Formula	Space group	System	Theory	Result	observed
Cu3GeO4	Pmn21, #31	-	MACE-MPA-0 (machine-learned potential)	ΔH_f -0.96 eV atom⁻¹	-
stishovite (SiO2)	P42/mnm, #136	(100) slab, 4.2 Å thick film	HSE06@PBE	calculated minimum direct energy gap 6.701 eV	bulk SiO2 (P42/mnm): optical gap 8.75 eV (single crystal, 290 K, optical absorption threshold)